First-principles data

cesium strontium arsenide (Cs₅Sr₂As₃) (space group #139)
functional: MACE-MPA-0 (machine-learned potential)
energy of formation: -0.5 eV/atom

GeBi₂Te₄, sheet, uniaxially strained in-plane by +1.6%, normal to a shortest lattice vector, remaining dimensions unchanged
functional: GGA-PBE
ionization energy: 5.2 eV

molybdenum tantalum sulfide (MoTaS₄) (space group #187)
functional: LDA
elastic constant C33: 77.75 GPa
elastic constant C44: 16.94 GPa
Poisson's ratio (Hill average): 0.247

rubidium iron vanadium oxide (Rb₂FeV₂O₇) (space group #113)
functional: PBE+U
volume: 19 Å³/atom

hafnium zirconium oxide (Hf₂Zr₃O₁₀) (space group #166), -2% uniaxial strain parallel to [0001]
functional: PET-MAD-S 1.6 (machine-learned potential)
energy relative to the unstrained cell: 3.135 meV/atom
uniaxial stress, positive in tension: -4.638 GPa

delta-AuSn (space group P63/mmc)
functional: LDA
density of states within about 0.2 eV of the Fermi level: 0.329 states/eV per atom
mean Fermi velocity: 11.38 10⁵ m/s

LuTiTeO₆ (space group #149)
functional: GGA-PBE
density of states within about 0.2 eV of the Fermi level: 0.488 states/eV per atom

zirconium titanium nitride (ZrTiN₂) (space group #123), biaxially strained by -0.5% in the (110) plane
functional: SCAN
density of states within about 0.2 eV of the Fermi level: 0.390 states/eV per atom
mean Fermi velocity: 7.764 10⁵ m/s

tin cadmium oxide (Sn₃CdO₄) (space group #8)
functional: rev-vdW-DF2
mean electron mass: 0.35 m_e

body-centered cubic V, biaxially strained by +0.5% in the (110) plane
functional: GGA-PBE
volume: 13 Å³/atom
lab value: unstrained V (Im-3m): volume 13.73 Å³/atom (diffraction)

WSSe (space group R3m)
functional: PBE+D3(BJ)
density: 8.839 g/cm³
mean distance to the nearest neighbour: 2.451 Å
lattice constant a: 3.218 Å
lattice constant c: 18.53 Å
mean distance from the W site to its 6 nearest neighbours: 2.471 Å

aluminum gallium nitride (AlGa₅N₆) (space group #156)
functional: GGA-PBE
calculated smallest direct gap: 1.968 eV